Calculated properties

| Compound | Space group | System | measured | Functional | Remark | Result |
|---|---|---|---|---|---|---|
| Ca | Im-3m | - | - | r2SCAN+rVV10 | - | net magnetization 0.00 μB per atom |
| chalcopyrite ZnSnAs₂ | - | (213) facet | - | r2SCAN+rVV10 | - | surface energy 0.92 J/m² |
| CuSn₂Sb₃ | Cc | - | - | DFT (r2SCAN) | - | γ (most stable face and termination) 0.38 J/m² |
| monoclinic NiP₂ | - | - | density = 4.576 g/cm³ (x-ray) | DFT (r2SCAN) | - | calculated density 4.55 g/cm³; formation energy with respect to competing phases 20 meV per atom; cohesive energy 4.22 eV/atom |
| Ba₃Nb₄O₁₃ | C2/c | (100) facet | - | G₀W₀@r2SCAN, with the vacuum from r2SCAN | about 0.7 eV more on a face of like energy | one-shot GW electron affinity at the most stable facet 0.95 eV; ionisation energy of the most stable surface (G₀W₀) 7.62 eV |
| Rh2O3(II)-type Fe2O3 | Pbcn | - | Fe2O3 (R-3c): volume = 10.06 Å³/atom (diffraction) | r2SCAN+U | - | V/N 9.9 Å3/atom |
| HfIrCu | Cmcm | - | - | DFT (r2SCAN) | - | bulk modulus 196 GPa |
| TiTaN | P4/nmm | (001) facet | - | DFT (r2SCAN) | - | r2SCAN E_ads(H₂O, molecular) -0.53 eV |
| CdSiN₂ | Pna2₁ | - | - | G₀W₀@r2SCAN | - | quasi-particle gap from single-shot GW 3.02 eV |
| rock-salt GaN | - | - | GaN (P63mc): formation enthalpy = -0.85 eV/atom | r2SCANh | - | enthalpy of formation -0.20 eV/atom |
| CaAl2Si2-type BaCd₂As₂ | - | - | - | HSE06 with spin-orbit coupling where it matters, at 300 K | - | density of states effective mass of holes calculated with the HSE06 hybrid functional 0.29 m₀ |
| ZnTiNb₂O₈ | P2 | - | - | hybrid DFT (HSE06) | - | calculated smallest direct band-gap energy E_g,dir 4.20 eV; bandgap calculated with spin–orbit coupling (SOC) 4.13 eV |
| Ti₇RuV₁₆O₃₂ | I-42m | - | - | r2SCAN+U | - | calculated bandgap energy 0.00 eV |
| rock-salt TiN | - | neutral nitrogen monovacancy | - | DFT (r2SCAN) | - | vacancy-induced change in total magnetic moment 0.00 μ_B |
| Lu₄AlN₃ | P6₃/mmc | (0001) facet | - | DFT (r2SCAN) | - | surface energy 1.69 J/m² |
| inverse perovskite Tm₃InN | - | (100) facet | - | DFT (r2SCAN) | - | surface energy 1.26 J/m² |
| C49 ZrSi₂ | - | Cr in dilute solid solution | - | DFT (PBEsol) | - | Cr solution enthalpy 0.66 eV; Cr solution enthalpy at saturation 2.11 eV; Cr impurity relaxation volume Ω_rel -8.8 Å3 |
| Bi₅Ir₂O₁₂ | C2/m | - | - | r2SCAN+rVV10 | - | V/N 14.3 Å3/atom |
| NdCu₄Si₂ | Cmmm | - | - | DFT (r2SCAN) | 4f levels left out | calculated bandgap energy 0.00 eV |
| La4CoCu3 | Pm | (101) surface | - | r2SCAN+rVV10 | - | surface energy 0.98 J/m² |
| Sr₃Sc(BO₃)₃ | R-3 | - | volume = 12.20 Å³/atom (diffraction) | DFT (r2SCAN) | - | V/N 12.2 Å3/atom |
| Tm₅Pt₃ | P6₃/mcm | - | - | DFT (r2SCAN) | - | meta-GGA (r2SCAN) adsorption energy for *H -0.95 eV |
| KLi₁₆Tl₁₅Zn₁₆S₃₂ | P1 | - | - | DFT (r2SCAN) | - | calculated density 5.29 g/cm³; formation energy with respect to competing phases 33 meV per atom; cohesive energy 3.16 eV/atom |
| CaZr₆₃ | Im-3m | - | - | DFT (r2SCAN) | the magnetic order is undecided | largest site-resolved magnetic moment 0.28 μ_B; saturation magnetization 0.02 T; unsigned degree of spin polarisation at E_F 11 % |